According to r2SCAN+rVV10, SrCaNi3 [P-3m1, No. 164] (remark: the magnetic order is undecided) has a site magnetic moment (max.) of 0.35 μB, a μ_0M_s of 0.05 T, a magnitude of the spin polarization at the Fermi level of 26 % and an energy of the lowest non-ferromagnetic order relative to the ferromagnetic state of 0.0 meV per magnetic atom. At the r2SCAN level, Sc5Hf3 [Amm2] (remark: the magnetic order is undecided) shows a site magnetic moment (max.) of 0.14 μB, a μ_0M_s of 0.08 T, a magnitude of the spin polarization at the Fermi level of 18 % and an energy of the lowest non-ferromagnetic order relative to the ferromagnetic state of 2.6 meV per magnetic atom. At the B3LYP level, Pt7IrO15F [Pm, No. 6] shows a site magnetic moment (max.) of 0.38 μB and a μ_0M_s of 0.00 T. At the r2SCAN level, MnFe4Te4 [C2, No. 5] shows a site magnetic moment (max.) of 3.26 μB, a μ_0M_s of 0.00 T, a magnitude of the spin polarization at the Fermi level of 0.00 % and an energy of the lowest non-ferromagnetic order relative to the ferromagnetic state of -37.5 meV per magnetic atom. At the r2SCAN level, Ti2TaOs2Ag2 [I4/mmm] (remark: the magnetic order is undecided) shows a site magnetic moment (max.) of 0.27 μB, a μ_0M_s of 0.07 T, a magnitude of the spin polarization at the Fermi level of 29 % and an energy of the lowest non-ferromagnetic order relative to the ferromagnetic state of 1 meV per magnetic atom. According to r2SCAN, Sc5RhPd3Cu [P4/nmm, No. 129] (remark: the magnetic order is undecided) has a site magnetic moment (max.) of 0.34 μB and a μ_0M_s of 0.05 T. At the r2SCAN+U level, La5W2O12 [C2/m, No. 12] (remark: the magnetic order is undecided) shows a site magnetic moment (max.) of 0.19 μB, a μ_0M_s of 0.04 T and an energy of the lowest non-ferromagnetic order relative to the ferromagnetic state of 0.0 meV per magnetic atom. At the r2SCAN level, Gd4VO4Se3 [P2/m, No. 10] shows a site magnetic moment (max.) of 6.84 μB, a μ_0M_s of 0.00 T and an energy of the lowest non-ferromagnetic order relative to the ferromagnetic state of -21 meV per magnetic atom. At the r2SCAN+U+rVV10 level, Cu(NO3)2 [Cmc2_1, No. 36] shows a site magnetic moment (max.) of 0.70 μB, a μ_0M_s of 0.00 T and an energy of the lowest non-ferromagnetic order relative to the ferromagnetic state of -13 meV per magnetic atom. At the r2SCAN level, NiPt2Zn [P4/mmm, No. 123] shows a site magnetic moment (max.) of 0.90 μB, a μ_0M_s of 0.26 T, a magnitude of the spin polarization at the Fermi level of 38 % and an energy of the lowest non-ferromagnetic order relative to the ferromagnetic state of 6 meV per magnetic atom. At the r2SCAN+U level, Mg4Mo3O12 [Pnma] shows a site magnetic moment (max.) of 0.46 μB, a μ_0M_s of 0.00 T and an energy of the lowest non-ferromagnetic order relative to the ferromagnetic state of -2 meV per magnetic atom. At the r2SCAN level, ThNp3O8 [Pm-3m, No. 221] shows a site magnetic moment (max.) of 2.69 μB, a μ_0M_s of 0.64 T and an energy of the lowest non-ferromagnetic order relative to the ferromagnetic state of 5 meV per magnetic atom. According to r2SCAN, Na3FeCrV3O12 [Ia-3, No. 206] has a site magnetic moment (max.) of 3.90 μB, a μ_0M_s of 0.10 T and an energy of the lowest non-ferromagnetic order relative to the ferromagnetic state of -13 meV per magnetic atom. According to r2SCAN, Mn3Fe3Si2 [R3m, No. 160] (remark: the magnetic order is undecided) has a site magnetic moment (max.) of 3.01 μB, a μ_0M_s of 0.00 T, a magnitude of the spin polarization at the Fermi level of 0.00 % and an energy of the lowest non-ferromagnetic order relative to the ferromagnetic state of -2 meV per magnetic atom. At the r2SCAN level, EuB2O4 [R-3] (remark: the magnetic order is undecided) shows a site magnetic moment (max.) of 6.82 μB, a μ_0M_s of 0.95 T and an energy of the lowest non-ferromagnetic order relative to the ferromagnetic state of 1 meV per magnetic atom. At the r2SCAN level, ZnSc5Nb6O24 [P-1, No. 2] (remark: the magnetic order is undecided) shows a site magnetic moment (max.) of 0.73 μB, a μ_0M_s of 0.03 T and an energy of the lowest non-ferromagnetic order relative to the ferromagnetic state of 0.0 meV per magnetic atom. At the r2SCAN+rVV10 level, La2NiBi [Pnma] shows a site magnetic moment (max.) of 0.07 μB, a μ_0M_s of 0.00 T and a magnitude of the spin polarization at the Fermi level of 0.00 %. According to r2SCAN, Zr24RuW7N48 [Cm, No. 8] has a site magnetic moment (max.) of 1.02 μB, a μ_0M_s of 0.00 T and an energy of the lowest non-ferromagnetic order relative to the ferromagnetic state of -2 meV per magnetic atom. At the r2SCAN level, ScUS3 [Cmcm, No. 63] shows a site magnetic moment (max.) of 2.44 μB, a μ_0M_s of 0.00 T and an energy of the lowest non-ferromagnetic order relative to the ferromagnetic state of -16 meV per magnetic atom. According to r2SCAN+U, Rb2Ba4Mn5TeO18 [P-3m1, No. 164] has a site magnetic moment (max.) of 2.54 μB, a μ_0M_s of 0.00 T and an energy of the lowest non-ferromagnetic order relative to the ferromagnetic state of -102 meV per magnetic atom. According to r2SCAN, perovskite CaRhO3 [Pnma] has a site magnetic moment (max.) of 0.48 μB and an energy of the lowest non-ferromagnetic order relative to the ferromagnetic state of 2 meV per magnetic atom. According to r2SCAN, ScHf3Ti5 [P-62m, No. 189] has a site magnetic moment (max.) of 0.56 μB, a μ_0M_s of 0.02 T and a magnitude of the spin polarization at the Fermi level of 15 %. At the r2SCAN+U level, CuMnTiO4 [Imma] shows a site magnetic moment (max.) of 3.52 μB, a μ_0M_s of 0.00 T and an energy of the lowest non-ferromagnetic order relative to the ferromagnetic state of -30 meV per magnetic atom. According to r2SCAN+U, Sr2CoMoO6 [C2/m, No. 12] has a site magnetic moment (max.) of 2.61 μB, a μ_0M_s of 0.00 T and an energy of the lowest non-ferromagnetic order relative to the ferromagnetic state of -12 meV per magnetic atom. According to r2SCAN, Ni3IrO4 [Pm-3m] has a site magnetic moment (max.) of 1.55 μB, a μ_0M_s of 0.00 T, a magnitude of the spin polarization at the Fermi level of 0.00 % and an energy of the lowest non-ferromagnetic order relative to the ferromagnetic state of -74 meV per magnetic atom. According to r2SCAN, Ca2RuO4 [Pbca, No. 61] has a site magnetic moment (max.) of 1.10 μB, a μ_0M_s of 0.00 T and an energy of the lowest non-ferromagnetic order relative to the ferromagnetic state of -2 meV per magnetic atom. When Ca2RuO4 (Pbca) is measured, the ordered moment is 1.3 μB (S-Pbca (insulating), for Ru, neutron powder diffraction). At the r2SCAN level, NaSr2Co8Al8 [P4/mmm, No. 123] shows a site magnetic moment (max.) of 0.78 μB, a μ_0M_s of 0.00 T, a magnitude of the spin polarization at the Fermi level of 0.00 % and an energy of the lowest non-ferromagnetic order relative to the ferromagnetic state of -13 meV per magnetic atom. According to r2SCAN, Ca8Gd15AuO32 [Cm, No. 8] (remark: the magnetic order is undecided) has a site magnetic moment (max.) of 6.86 μB, a μ_0M_s of 0.59 T and an energy of the lowest non-ferromagnetic order relative to the ferromagnetic state of -1 meV per magnetic atom. At the r2SCAN level, Er2MnN3 [Immm, No. 71] (remark: 4f moments left out) shows a site magnetic moment (max.) of 2.70 μB, a μ_0M_s of 0.00 T and an energy of the lowest non-ferromagnetic order relative to the ferromagnetic state of -235 meV per magnetic atom. At the r2SCAN level, CaGd2Mg2Si3O12 [I41/acd] (remark: the magnetic order is undecided) shows a site magnetic moment (max.) of 6.87 μB, a μ_0M_s of 0.00 T and an energy of the lowest non-ferromagnetic order relative to the ferromagnetic state of 0.0 meV per magnetic atom. At the r2SCAN level, V4RuAu2 [I4/mmm, No. 139] shows a site magnetic moment (max.) of 1.19 μB, a μ_0M_s of 0.00 T, a magnitude of the spin polarization at the Fermi level of 0.00 % and an energy of the lowest non-ferromagnetic order relative to the ferromagnetic state of -44 meV per magnetic atom. At the r2SCAN level, LiMgPt2Ru3IrO16 [Imm2, No. 44] shows a site magnetic moment (max.) of 1.01 μB, a μ_0M_s of 0.00 T and an energy of the lowest non-ferromagnetic order relative to the ferromagnetic state of -12.9 meV per magnetic atom.